First-principles data

Within TASK, monoclinic Ba2BiTaO6 (+1.5% uniaxial deformation along [001], cell otherwise fixed) is found to have a calculated band gap of 3.43 eV. As measured, Ba2BiTaO6 (R-3) has a band gap of 3.2 eV (film, 40 nm, optical absorption).
Pt4B (R-3m, #166) was studied in HSE06, where its calculated band gap equals 0.00 eV.
Within HSE06, PtNbMoS6 (P3m1, #156) is found to have a calculated band gap of 0.00 eV.
Within HSE06, Ca2Zn4AlSi3 (C222, #21) is found to have a formation energy of -0.19 eV per atom.
BaMg2LaFe (P4/mmm) (+2% biaxial strain in the (001) plane, other dimensions held) was studied in r2SCAN, where its density of states within about 0.2 eV of the Fermi level equals 0.858 states/eV per atom, its energy relative to the unstrained cell equals 4.541 meV/atom and its mean in-plane stress, positive in tension equals 1.317 GPa.
HfTiCSi (Pm, #6) was studied in r2SCAN, where its calculated band gap equals 0.00 eV.
Within PET-OMat-S (machine-learned potential), HfCo5 (F-43m, #216) is found to have a longitudinal speed of sound in a polycrystal of 4.882 km/s, a transverse speed of sound in a polycrystal of 2.448 km/s and an elastic Debye temperature of 351.5 K.
Within r2SCAN, VCu3 (Pmmn, #59) is found to have a density of states within about 0.2 eV of the Fermi level of 0.496 states/eV per atom, a shear modulus (Hill average) of 69.23 GPa, a Young's modulus (Hill average) of 184.1 GPa, an energy relative to the Fm-3m structure of -5.83 meV/atom, a Poisson's ratio (Hill average) of 0.330 and a longitudinal speed of sound in a polycrystal of 5.684 km/s.
Within r2SCAN, a 2D sheet of Re2MoS6 is found to have a mean distance to the nearest neighbour of 2.389 Å, a height between the outermost atoms of 2.971 Å, a lattice constant a of 5.638 Å and a mean distance from the Re site to its 6 nearest neighbours of 2.385 Å.
GeS2 (Fd-3m) was studied in r2SCAN, where its calculated band gap equals 0.59 eV. Experimentally, GeS2 (phase not stated) has a band gap of 3.4 eV.
Within r2SCAN, Ga2Al4N5P (P3m1) is found to have a reflectance at 589 nm of 15.61 %, a refractive index at 589 nm of 2.299 and a refractive index at 193 nm of 2.570.
YZrGe (P4/nmm, #129) was studied in MACE-MPA-0 (machine-learned potential), where its volume equals 23.2 Å³ per atom.